Computed values

Experiment gives UIr2Si2 (P4/nmm) a volume of 16.25 Å³/atom (diffraction). According to MACE-MPA-0 (machine-learned potential), UIr₂Si₂ (space group #129) (remark: not the ground state) has a volume of 17 Å³ per atom. According to optPBE-vdW, HfZr2S5Te (space group P1) (-1% biaxial strain in the (001) plane) (remark: doubtful) has a mean electron mass of 0.56 electron masses. At the DFT-LDA level, Ag₂Tl (space group #63) (remark: doubtful: it includes the strain energy of another functional's geometry) shows an energy of formation of 0.1 eV per atom. At the DFT (r2SCAN) level, Ru2B3 (space group P63/mmc) (+1.12% shear strain between [11-20] and [0001]) shows a density of states within about 0.2 eV of the Fermi level of 0.191 states/eV per atom, an energy relative to the unstrained cell of 0.747 meV/atom and a shear stress of 2.280 GPa. As measured, unstrained AgInSe2 (chalcopyrite, I-42d) has a band gap of 1.22 eV (13 K, optical absorption). According to B1WC, chalcopyrite silver indium diselenide (space group #122) (+2.4% uniaxial strain along [001]) has a calculated smallest direct gap of 0.867 eV and a median energy of the optical transitions of 4.884 eV. At the hybrid DFT (HSE06) level, ordered MoTa₀.₅Nb₀.₅As₃ (space group #8) (at 12 GPa) shows a density of states within about 0.2 eV of the Fermi level of 0.267 states/eV per atom. At the rSCAN level, Rb₂LaBiS₄ (space group #10) (at 1 GPa) shows a hole mass (harmonic mean over directions) of 0.697 m_e. According to PBEsol+DMFT, Ba3CaRu2S9 (space group P-3m1) has a largest lasting moment of a d shell in the paramagnet of 0.205 μB, a largest instantaneous moment of a d shell of 1.520 μB and a mass enhancement of the quasiparticles of 1.070.